DFT results

[DFT-r2SCAN] tetragonal Ca4 Sr5 in I4/mmm, #139: site moments (Ca) = 0.04 μB
[DFT-r2SCAN] monoclinic Cr1 Li4 O6 Pt1 in C2, #5: site moments (Cr) = 1.73 μB
[DFT-r2SCAN] NaEuCr2O8 in I-4: site moments (Eu) = 6.01 μB
[DFT-r2SCAN] VCr5 in Cmmm: site moments (V) = -1.47 μB
[r2SCAN+rVV10] Fr4CuSb2Cl12 in C2/m: site moments (Cu) = 0.15 μB
[r2SCAN+U] triclinic Ag2 Cl8 Tl1 U1 in P-1, #2: site moments (U) = 1.14 μB
[DFT-r2SCAN] rhombohedral Mn2 Ni15 Y2 in R-3m, #166: site moments (Y) = -0.10 μB, site moments (Mn) = 3.66 μB
[r2SCAN+rVV10] monoclinic K3 Pa1 Te6 Ti2 in C2/m, #12: site moments (Pa) = 0.89 μB, site moments (Ti) = 1.32 μB
[DFT-r2SCAN] Sr2CuMnO3S in P4/nmm: site moments (Mn) = 3.23 μB; vs observed: ordered moment 2.83 μB (for Mn, neutron powder diffraction)
[DFT-r2SCAN] trigonal Ba1 Nb1 Np1 O6 in P-31c, #163: site moments (Np) = 1.80 μB, site moments (O) = -0.03 μB
[DFT-r2SCAN] cubic Cd3 Cs4 F12 K1 in Im-3m, #229: site moments (Cd) = 0.08 μB
[DFT-r2SCAN] monoclinic Li2 S6 Ti1 V2 in C2/m, #12: site moments (Ti) = 0.22 μB, site moments (V) = 1.66 μB
[r2SCAN+U] monoclinic Br6 Np1 Rb3 in P2_1/c, #14: site moments (Np) = 3.78 μB
[r2SCAN+U] cubic Co3 Cu2 Mn1 O8 in P4_332, #212: site moments (Cu) = -0.42 μB, site moments (Mn) = 2.84 μB
[DFT-r2SCAN] Ti4Co5Al in P4/mmm: site moments (Al) = -0.05 μB
[r2SCAN+rVV10] monoclinic Br2 Cl6 Pu1 Tl3 in C2/m, #12: site moments (Pu) = 4.20 μB, site moments (Br) = 0.04 μB